formula, space group, system, method, remark, result, lab value
Hg2Cd2SeSTe2, Pmm2, +0.5% biaxial strain in the (001) plane, PET-OMat-S+D3(BJ) (machine-learned potential), -, strain energy Es 0.163 meV atom⁻¹; mean in-plane stress σ∥ (positive = tensile) 0.171 GPa, -
NiAgSrAs2, "I-4m2, #119", +1% biaxial strain in the (001) plane, DFT (PBEsol), without LO-TO splitting, highest-frequency Γ mode without LO–TO splitting 219 1/cm, -
AlCuAgPt, "Pmmm, #47", -, PET-MAD-S 1.6 (machine-learned potential), -, bulk modulus B0 144 GPa, -
RuMo, "P-6m2, #187", "-3.6% biaxial strain in the (0001) plane, other dimensions held", DFT (PBEsol), -, lowest zone-center optical phonon frequency (negative if imaginary) 154.3 1/cm, -
Pd6SiGe2, P3, +1.6% biaxial strain in the (0001) plane, DFT (PBE), -, calculated band-gap energy 0.00 eV, -
TiCu2Ni, "F-43m, #216", -, SevenNet-0 (machine-learned potential), -, formation energy per atom -0.21 eV/atom, -
Hf4CN3, "C2/m, #12", started as C2/m (form 2), DFT-LDA, -, calculated band-gap energy 0.00 eV, -
BiLiCs2Br6, "Fm-3m, #225", -0.5% uniaxial strain along [111], DFT (PBEsol), -, static k value 16.2, -
wurtzite AlAs, -, +3% biaxial strain in the (0001) plane, PBE0@PBE, -, calculated band-gap energy 2.42 eV, "unstrained AlAs (zincblende, F-43m): band gap 2.15 eV (300 K, indirect)"
Hf2LaKO6, "P4/mmm, #123", -, MACE-MPA-0 (machine-learned potential), -, GH 89.50 GPa; Hill-averaged Young's modulus 228.9 GPa; elastic constant C11 311.1 GPa; elastic constant C12 84.90 GPa; elastic constant C13 105.3 GPa; elastic constant C33 342.9 GPa, -
Cd3Mo, "Pm-3m, #221", -, DFT (PBE), -, volume per atom 19.2 Å³/atom, -
Au2Cs2I3Cl3, "Fmm2, #42", +1.2% uniaxial strain along [001], DFT (PBE), -, strain energy Es 0.256 meV atom⁻¹; uniaxial tensile stress (negative in compression) 0.182 GPa, -
Mo, "Im-3m, #229", +0.8% biaxial strain in the (001) plane, DFT (PBE), -, volume per atom 15.9 Å³/atom, unstrained Mo (Im-3m): volume 15.58 Å³/atom (diffraction)
Pb3Cd5Te8, "Cm, #8", -, DFT (PBE), -, formation energy per atom -0.36 eV/atom, -
BaTaO3, Pm-3m, -, DFT (PBE), doubtful, electronic density of states near the Fermi level (within about 0.2 eV) 0.243 states/eV per atom, -
InTe, -, "freestanding sheet, +0.5% uniaxial strain in its plane, at right angles to a shortest lattice vector", AM05, -, strain energy Es 0.146 meV atom⁻¹; uniaxial membrane stress (negative in compression) 0.217 N/m, -
Pb2PTaO6, "Amm2, #38", -, DFT-LDA, -, calculated lowest direct bandgap 1.772 eV, -
In2Ti, "I4/mmm, #139", -, WC, -, volume per atom 20.6 Å³/atom, -
TiTa2ZrSi4, "Pmmm, #47", -, PET-OMat-S (machine-learned potential), -, volume per atom 16.2 Å³/atom, -
Ge3P4, "P31c, #159", -, MACE-MPA-0 (machine-learned potential), -, formation energy per atom 0.12 eV/atom, -
rhombohedral SbI3, R-3, "+1% biaxial strain in the (0001) plane, other dimensions held", PBE+D3(BJ), -, mean nearest-neighbor separation 3.020 Å; shortest center-to-vertex distance in the I coordination polyhedron 3.020 Å; longest I–neighbour distance in the first coordination sphere 3.061 Å, -
Sn2NiNb2, "Cmce, #64", -, DFT (PBE), -, unit-cell edge length a 5.760 Å; b-axis lattice constant 18.82 Å; c 7.219 Å, -
BiS3, R3m, -, PBE+D3(BJ), -, formation energy per atom 0.06 eV/atom, -
Mo3ReS7Te, Cm, +0.75% biaxial strain in the (100) plane, PBE+D3(BJ), -, electronic density of states near the Fermi level (within about 0.4 eV) 0.239 states/eV per atom; strain energy Es 1.313 meV atom⁻¹; mean in-plane stress σ∥ (positive = tensile) 1.583 GPa, -
SnZrPb2O6, "P4mm, #99", at 7.5 GPa, DFT (PBEsol), -, enthalpy difference with respect to the Fm-3m structure -5.02 meV atom⁻¹, -
WMoS6, Cmmm, -, DFT (PBE), -, formation energy per atom -0.06 eV/atom, -
CdSr2P2, "Ibam, #72", -, PET-OMat-S (machine-learned potential), -, lowest zone-center optical phonon frequency (negative if imaginary) 70.62 1/cm, -
ZrSiGe2, R3m, -, DFT (PBE), -, mass per unit volume 4.352 g/cc; mean nearest-neighbor separation 2.486 Å; unit-cell edge length a 4.006 Å; c 21.79 Å; mean distance d_avg of the 4 nearest atoms from the Zr site 2.668 Å, -
cubic TiBaO3, "Pm-3m, #221", +1% uniaxial strain along [110], DFT (PBEsol), without LO-TO splitting, highest-frequency Γ mode without LO–TO splitting 466 1/cm, "unstrained TiBaO3 (P4mm): highest zone-centre phonon 519 cm⁻¹ (polycrystal, Raman)"
Ga5As2Sb3, "R3m, #160", +2% biaxial strain in the (0001) plane, SevenNet-l3i5+D3(BJ) (machine-learned potential), -, strain energy Es 6.289 meV atom⁻¹; mean in-plane stress σ∥ (positive = tensile) 1.881 GPa, -
Al2SeS, -, freestanding sheet, HSE06@PBE, doubtful, IP 6.59 eV, -
MgCd3Se3Te, "P3m1, #156", -, PBEsol+D3(BJ), -, formation energy per atom -0.55 eV/atom, -